melilite-type Ba2FeSi2O7: calculated and measured properties

Lattice constant c: calculated: PBE+U 5.407 Å | lab: 5.334 Å (1.7 K, neutron powder diffraction); 5.34 Å (300 K, powder XRD)
Lattice constant a: calculated: PBE+U 8.409 Å | lab: 8.319 Å (1.7 K, neutron powder diffraction); 8.326 Å (300 K, powder XRD)
Net moment: calculated: DFT (r2SCAN) 0 μB/atom; PBE+U 0 μB/atom | lab: 0.3217 μB (saturation moment per atom, tetragonal melilite, single crystal, 0.6 K, pulsed-field magnetization)